Computed values

HSE06+D3(BJ) gives a vanadium-on-sulfur substitution in gallium(II) sulfide (GaS) (space group R-3m, #166) (doped with 12.5% vanadium) (remark: doubtful: the moment doesn't fit the electron count, so bands are partly filled on this k-mesh) a calculated maximum bandgap in the neighbourhood of the Fermi energy of 0.264 eV, a calculated gap between the highest occupied and lowest unoccupied levels of 0.000 eV, a total spin magnetic moment of the cell of 2.778 Bohr magnetons and a highest spin moment of any atom of 2.533 Bohr magnetons. As measured, GaS (3-layer polytype, R-3m) has a band gap of 2.55 eV (film, room-temperature photoluminescence).

HSE06 gives the (11-20) surface of SrTa2O6 (space group P-31m) (7.9 Å film) an ionization potential of 8.54 eV.

r²SCAN+D3(BJ) gives an arsenic-on-selenium substitution (As_{Se}) (site 1 of 5) in Nb₂W₂S₃Se₅ (space group Pm, #6) (sublattice concentration 1/10) an average DOS within approximately ±0.4 eV of the Fermi level of 0.427 states/eV per atom.

LDA gives an indium-on-magnesium substitution (In_{Mg}) (13-fold site) in Mg₆RhAg (space group C2/m, #12) (sublattice concentration 1/24) an average DOS within approximately ±0.4 eV of the Fermi level of 0.323 states/eV per atom.

PET-OMat-S (machine-learned potential) predicts that Ru substituting for Sn in kesterite Cu2ZnSnSe4 (space group I-4) (1 in 4) has a substitutional energy of 1.81 eV.

OFR2 gives a neutral barium vacancy (V_{Ba}) (next to 13 Ba and 1 Mg) in Ba₈Mg (space group I4/mmm, #139) (27 atoms/cell) an average DOS within approximately ±0.4 eV of the Fermi level of 1.579 states/eV per atom.

r²SCAN gives an aluminum-on-indium substitution (Al_{In}) in Ag₅InSn (space group C2/c, #15) (sublattice concentration 1/4) a substitutional energy of 0.05 eV.

PBEsol predicts that TiNbCAs (space group P-6m2, #187) has a formation enthalpy of -0.89 eV atom⁻¹.

r²SCAN gives Cd₄HgSeTe₄ (space group I-4, #82) a cell length a of 10.23 angstrom and a length of lattice vector c of 6.475 angstrom.

r²SCAN+SOC gives MgLa2Au3Ga4 (space group P-4m2) an average DOS within approximately ±0.4 eV of the Fermi level of 0.462 states/eV per atom.

SevenNet-0 (machine-learned potential) predicts that a silicon-on-aluminum substitution (Si_{Al}) (site 2 of 3) in Sr₂AuAg₃Al₄ (space group C222, #21) (sublattice concentration 1/12) has a substitutional energy of 0.27 eV.

rVV10 gives HfTiSe₃Te (space group Pm, #6) a mean atomic volume of 25.8 Å³/atom.

PBEsol gives the (11-20) surface of Hf₄AuZnC₂ (space group P-6m2, #187) (8.1 Å thick film) a surface energy σ of 2.12 J m-2.

r²SCAN predicts that the (110) surface of RhNiCuGa (space group F-43m, #216) (4.1 Å thick film) has an average DOS within approximately ±0.2 eV of the Fermi level of 0.900 states/eV per atom.

r²SCAN+SOC gives Y₄PdZn₂Al (space group R-3m, #166) (remark: doubtful: it includes the strain energy of another functional's geometry) a formation enthalpy of -0.55 eV atom⁻¹.

optB88-vdW predicts that Pd₃S₂ (space group R32, #155) (remark: doubtful: it includes the strain energy of another functional's geometry) has a formation enthalpy of -0.27 eV atom⁻¹.

vdW-DF gives the (110) surface of ScHfCuGa (space group F-43m) (6.9 Å film) an average DOS within approximately ±0.2 eV of the Fermi level of 1.080 states/eV per atom and a highest spin moment of any atom of 0.000 Bohr magnetons.

LDA predicts that a nanosheet of PbCdBr₂I₂ (space group C2/m, #12) (3-layer slab) has an ionization potential of 6.59 eV.

HSE06 gives an iron-on-iridium substitution (Fe_{Ir}) in Ca₄Ir (space group Pm-3m, #221) (sublattice concentration 1/8) an average DOS within approximately ±0.4 eV of the Fermi level of 0.522 states/eV per atom, a spin polarisation near the Fermi level of -0.06 % and a highest spin moment of any atom of 3.079 Bohr magnetons.

HSE12 gives As substituting for Ge in beta-MoGe2 (space group I4/mmm) (1 in 18) an average DOS within approximately ±0.4 eV of the Fermi level of 0.137 states/eV per atom.

r²SCAN+D3(BJ) gives the (100) surface of NaCuZrTe₃ (space group Pnma, #62) (22.1 Å thick film) (remark: doubtful: the gap is so narrow that the bands may be crossed or inverted) a calculated direct gap Eg,dir of 0.088 eV.

PBEsol gives Zn₂AlInN₂O₂ (space group Pc, #7) a photon energy at which the absorption coefficient reaches 10 μm⁻¹ of 2.738 eV, an optical reflectivity at a wavelength of 589 nm of 17.80 %, a refractive index n (λ = 589 nm) of 2.405, an extinction coefficient k at 589 nm of 0.330, a refractive index n (λ = 193 nm) of 2.180 and an extinction coefficient k at 193 nm of 1.008.

r²SCAN gives a gallium-on-germanium substitution (Ga_{Ge}) in HfPtGe (space group Pnma, #62) (sublattice concentration 1/8) a cell length a of 6.610 angstrom, a cell parameter along the b axis of 3.962 angstrom, a length of lattice vector c of 7.670 angstrom, an average distance from the impurity site to the 9 nearest atoms of 2.689 angstrom and a relative change in volume per atom of 0.073 %.

r²SCAN gives RuPd₂NiGe₂ (space group P4₂/nmc, #137) a cell length a of 3.695 angstrom, a length of lattice vector c of 12.68 angstrom, a density ρ of 9.936 g/cm^3, a mean nearest-neighbor separation of 2.421 angstrom and a minimum atomic pair distance r_min of 2.414 angstrom.